Simulation summary

TiMnInC (P63mc) by DFT-PBEsol => lowest ω_opt(Γ) (< 0 if imaginary) 66.62 1/cm
cubic In2Se (Pn-3m, #224) by CHGNet 0.3.0 (machine-learned potential) => elastic modulus C11 13.62 GPa, elastic modulus C12 16.53 GPa, elastic modulus C44 -2.82 GPa
HgMnH6 (C2/m) by SCAN+rVV10 => formation energy from the elements 0.38 eV per atom
ε-Ni3N by DFT-PBEsol => bulk elastic modulus 231 GPa
triclinic Sn3Ge3SeS3Te2 (P1, #1), ordered, space group P1, 50% unlike pairs by DFT-r2SCAN (remark: doubtful: it includes the strain energy of another functional's geometry) => formation energy from the elements -0.20 eV per atom
MgHg2Be2Te5 (R3m) by DFT-HSE06 => calculated smallest valence-to-conduction band gap at the same k-point 1.363 eV
trigonal ZnHg3Pb2S6 (P3m1, #156) by DFT-r2SCAN => formation energy from the elements -0.40 eV per atom
trigonal HfMnSb2 (P-3m1, #164) by PET-OMat-S (machine-learned potential) => Hill-averaged shear modulus GH 40.20 GPa, aggregate Young's modulus Y (VRH) 102.9 GPa, elastic modulus C11 111.0 GPa, elastic modulus C12 50.48 GPa, elastic modulus C13 68.41 GPa, elastic modulus C33 105.9 GPa
orthorhombic BiAuOS (Cmme, #67) by MACE-MPA-0 (machine-learned potential) => formation energy from the elements -0.68 eV per atom
monoclinic NbCuO3 (P21/c, #14), (100) plane strained biaxially by +1.6% by DFT-r2SCAN => lattice parameter a 5.526 angstrom, length of lattice vector b 5.209 angstrom, c 7.812 angstrom, crystal density 6.076 g cm⁻³, mean nearest-neighbor separation 1.928 angstrom, (100) out-of-plane strain -2.214 %
hexagonal VTe2 (P63mc, #186) by BEEF-vdW (remark: doubtful) => net magnetization 0.40 Bohr magnetons per atom
1T-PdSe2 (P-3m1, #164), uniaxial strain ∥ [1-100]: +2% by DFT-r2SCAN => DOS near EF (about ±0.2 eV) 0.374 states/eV per atom, mean Fermi velocity ⟨vF⟩ 5.046 10⁵ m/s, energy difference ΔE with respect to the unstrained lattice 2.506 meV per atom, longitudinal stress in uniaxial tension (+) or compression (−) 1.962 GPa
MnPd10 (C2/m) by MS-B86bl => DOS near EF (about ±0.4 eV) 1.227 states/eV per atom, spin polarization around the Fermi energy -2.63 %, maximum site-projected spin moment 4.051 Bohr magnetons
orthorhombic CAuClSe (Cmcm, #63) by rVV10 => direction-averaged hole mass mh (harmonic mean) 1.048 m_0
rock-salt SnSb (Fm-3m) by DFT-r2SCAN => cell volume per atom 28.9 A^3/atom; vs observed: volume 28.79 Å³/atom (diffraction)
trigonal IrCoF6 (P-3, #147) by DFT-PBEsol => cell volume per atom 11.7 A^3/atom
FeCoSi (P3m1), +2% biaxial strain in the (11-20) plane by DFT-PBEsol => DOS near EF (about ±0.2 eV) 0.651 states/eV per atom, spin polarization around the Fermi energy -16.05 %, maximum site-projected spin moment 2.638 Bohr magnetons, average in-plane stress (σxx + σyy)/2 (tensile > 0) 7.550 GPa
orthorhombic PuNa3O4 (Fmmm, #69), (001) plane strained biaxially by +2.4% by DFT-r2SCAN => net magnetization 0.38 Bohr magnetons per atom
rhombohedral BiOsCa2O6 (R-3, #148), (0001) plane strained biaxially by -1% by DFT-HSE06 => cell volume per atom 13.6 A^3/atom
orthorhombic CS2 (Cmce, #64), at 1.5 gigapascals by r²SCAN+rVV10 => calculated smallest valence-to-conduction band gap at the same k-point 2.774 eV
monoclinic AlScAg2S2Te2 (C2, #5) by DFT-r2SCAN => calculated smallest valence-to-conduction band gap at the same k-point 1.769 eV
triclinic MnBa2N3 (P-1, #2) by PBEsol+DMFT => long-time d-shell moment in the paramagnet (maximum over sites) 0.605 Bohr magnetons, maximum instantaneous local moment of a d shell 1.908 Bohr magnetons, mass enhancement m*/m 1.567
cubic In2Y6O (Fm-3m, #225) by DFT-r2SCAN => Hill-averaged Poisson ratio 0.274, longitudinal sound velocity vl (polycrystalline) 4.407 km s⁻¹, S-wave velocity of the polycrystalline material 2.458 km s⁻¹, ΘD (elastic) 277.7 K
tetragonal CuNi6Os (P4/mmm, #123) by DFT-HSE06 => cell volume per atom 11.0 A^3/atom